| Crystal | Symmetry | System | measured | Theory | Remark | Result |
|---|---|---|---|---|---|---|
| NaLiTa2O6 | R32 | - | - | DFT (LDA) | doubtful: it includes the strain energy of another functional's geometry | enthalpy of formation -2.97 eV/atom |
| tantalum tungsten molybdenum sulfide (TaWMoS6) | - | sheet | - | vdW-DF-C09 | - | density of states within about 0.2 eV of the Fermi energy 0.351 states/eV per atom |
| manganese cobalt gold phosphide (Mn2CoAuP2) | Pmn21, #31 | - | - | PW91 | - | density of states within about 0.4 eV of the Fermi energy 0.699 states/eV per atom; spin polarisation near the Fermi level -7.87 %; highest spin magnetic moment among all atomic sites 3.376 μ_B |
| neodymium manganese oxide (NdMnO3) | Pm-3m, #221 | - | - | MACE-MPA-0 (machine-learned potential) | not the ground state | polycrystalline shear modulus in the Voigt-Reuss-Hill approximation 90.29 GPa; isotropic Young's modulus in the Voigt–Reuss–Hill (VRH) scheme 232.5 GPa; elastic stiffness coefficient c11 306.7 GPa; elastic stiffness coefficient c12 120.6 GPa; elastic stiffness coefficient c44 88.51 GPa; Hill-averaged Poisson ratio 0.288 |
| ZnTe | F-43m | - | Poisson's ratio 0.3, longitudinal speed of sound 3.8 km/s (298 K), Debye temperature 223 K | DFT-PBE | - | Hill-averaged Poisson ratio 0.281; longitudinal sound velocity vl (polycrystalline) 3.664 km s⁻¹; transverse elastic wave velocity in the polycrystal 2.022 km s⁻¹; elastic-constant Debye temperature TD 217.1 K |
| barium lanthanum niobium oxide (Ba2LaNbO6) | C2/m, #12 | -3% biaxial strain in the (100) plane, other dimensions held | - | DFT-PBEsol | - | mean NN distance 2.129 Å; minimum first-shell coordination distance d_min of La 2.289 Å; largest La–ligand distance in the first coordination shell 2.377 Å |
| FeB-type TiSi | Pnma, #62 | -1% uniaxial strain along [100] | - | DFT-PBE | - | density of states within about 0.2 eV of the Fermi energy 0.308 states/eV per atom; total energy per atom referenced to zero strain 0.714 meV atom⁻¹; axial stress under uniaxial loading (tensile positive) -1.681 GPa |
| Cu | - | - | shear modulus 48 GPa (polycrystal, 293 K), Young's modulus 129.8 GPa (isotropic), C11 169 GPa (fcc), C12 121.4 GPa (fcc), C44 75.6 GPa (single crystal, 300 K, ultrasonic pulse-echo), Poisson's ratio 0.35 (298 K) | GFN1-xTB (tight binding) | - | polycrystalline shear modulus in the Voigt-Reuss-Hill approximation 21.34 GPa; isotropic Young's modulus in the Voigt–Reuss–Hill (VRH) scheme 58.27 GPa; elastic stiffness coefficient c11 89.45 GPa; elastic stiffness coefficient c12 63.40 GPa; elastic stiffness coefficient c44 29.70 GPa; Hill-averaged Poisson ratio 0.365 |
| Ga4Te2SeS | P3m1 | - | - | optB86b-vdW | - | enthalpy of formation -0.44 eV/atom |
| ordered Sn0.2Si0.8C | R3m, #160 | -1.5% biaxial strain in the (0001) plane | - | DFT (LDA) | - | mean atomic volume 10.8 Å3/atom |
| lutetium silver vanadium oxide (LuAgV4O12) | P-1, #2 | -1% biaxial strain in the (001) plane | - | DFT-PBEsol | doubtful | hole effective mass (harmonic mean over directions) 5.536 mₑ |
| calcium magnesium silicide (CaMgSi) | Pnma, #62 | +0.8% uniaxial strain along [001] | - | PET-OMat-S+D3(BJ) (machine-learned potential) | - | minimum optical phonon frequency ω_min at the Γ point (imaginary modes negative) 121.5 1/cm |
| indium niobium sulfide (InNbS4) | R-3m, #166 | at 20 GPa | - | DFT (LDA) | doubtful | density of states within about 0.2 eV of the Fermi energy 0.361 states/eV per atom |
| MgZn4O5 | R3m | -0.75% biaxial strain in the (0001) plane | - | rigid-ion Morse (force field) | - | mean atomic volume 11.6 Å3/atom |
| wurtzite BN | - | - | BN (hexagonal (layered), P63/mmc): smallest direct gap 6.42 eV (film, 300 K, photocurrent excitation spectroscopy) | HSE06@PBE | - | calculated minimum direct band gap 9.989 eV |
| chalcopyrite AgGaSe2 | I-42d | -1.2% biaxial strain in the (001) plane | unstrained AgGaSe2 (I-42d): volume 24.42 Å³/atom (diffraction) | DFT-PBEsol | - | mean atomic volume 24.1 Å3/atom |
| NbWSe4 | P-6m2 | -3.6% biaxial strain in the (0001) plane | - | DFT (LDA) | - | calculated energy band gap 0.00 eV |
| beta-Ge3N4 | - | started as P63 | - | DFT-PBE | - | energy relative to the P63/m phase 0.00 meV atom⁻¹ |
| magnesium zinc mercury selenide (MgZn2HgSe4) | Pmm2, #25 | -1% biaxial strain in the (001) plane | - | HSE06@PBE | - | calculated energy band gap 1.49 eV |
| TiCrCN | P4/mmm, #123 | -2% uniaxial strain along [100] | - | DFT (LDA) | not the ground state | net spin moment 0.33 μB/atom |
| CdHgTe2 | P3m1 | at 4 GPa | - | Stillinger-Weber (force field) | - | mean atomic volume 31.1 Å3/atom |
| t-Te | - | -0.5% uniaxial strain along [1-100] | unstrained Te (P3121): volume 34.00 Å³/atom (diffraction) | PBE+D3(BJ) | - | mean atomic volume 32.0 Å3/atom |
| Ruddlesden-Popper CoLa2O4 | I4/mmm, #139 | - | - | DFT-PBE | doubtful: it includes the strain energy of another functional's geometry | enthalpy of formation -2.67 eV/atom |
| Na3AgH4O4 | Cm | -0.75% uniaxial strain along [010] | - | DFT-PBEsol | - | mean atomic volume 10.3 Å3/atom |
| platinum phosphide (Pt2P) | Fm-3m, #225 | - | - | DFT (LDA) | - | mean atomic volume 15.1 Å3/atom |
| indium iron gallium oxide (InFe2GaO6) | P-3m1, #164 | +1.5% biaxial strain in the (10-10) plane | - | DFT-PBE | - | cell length c 12.38 Å; ρ_calc 5.628 g/cm³; mean NN distance 2.008 Å; minimum first-shell coordination distance d_min of Ga 2.075 Å; largest Ga–ligand distance in the first coordination shell 2.146 Å; lattice strain Δd/d0 of the (10-10) planes -1.627 % |
| ordered W0.5Mo0.5N | Cc, #9 | +0.5% biaxial strain in the (010) plane | - | DFT-PBEsol | - | density of states within about 0.4 eV of the Fermi energy 0.395 states/eV per atom; total energy per atom referenced to zero strain 1.086 meV atom⁻¹; mean in-plane normal stress in the tension-positive convention 3.678 GPa |
| Si | - | - | volume 20.02 Å³/atom (diffraction) | PW91 | - | mean atomic volume 20.4 Å3/atom |
| Zn2PbPSb | P4mm, #99 | at 2 GPa | - | DFT (LDA) | - | mean atomic volume 22.7 Å3/atom |
| ordered W0.5Mo0.5Te2 | P-3m1, #164 | +2% biaxial strain in the (0001) plane | - | rev-vdW-DF2 | - | unit cell dimension a 3.605 Å; cell length c 27.89 Å; ρ_calc 8.358 g/cm³; mean NN distance 2.747 Å; minimum first-shell coordination distance d_min of W 2.749 Å; largest W–ligand distance in the first coordination shell 2.749 Å |
| LuIn2Bi2As | P-6m2 | at 0.5 GPa | - | DFT (LDA) | - | unit cell dimension a 4.671 Å; cell length c 10.85 Å; ρ_calc 7.273 g/cm³; mean NN distance 2.725 Å; minimum first-shell coordination distance d_min of As 2.648 Å; largest As–ligand distance in the first coordination shell 2.697 Å |
| AlSe | C2/m | - | - | GW (G₀W₀@LDA) | - | calculated minimum direct band gap 3.158 eV |